DFT results

| Crystal | Symmetry | System | Functional | Remark | Highest-frequency Γ mode without LO–TO splitting [cm⁻¹] | measured |
|---|---|---|---|---|---|---|
| zinc-blende ZnS | F-43m | +0.75% biaxial strain in the (110) plane | PBEsol | without LO-TO splitting | 277 | unstrained ZnS (F-43m): highest zone-centre phonon = 278 cm⁻¹ (at 16 K, by Raman scattering) |
| TiO2 | P42/nmc | on the lattice of HfO2 | r²SCAN | without LO-TO splitting | 588 | unstrained TiO2 (P42/mnm): highest zone-centre phonon = 828 cm⁻¹ (300 K, polarised Raman) |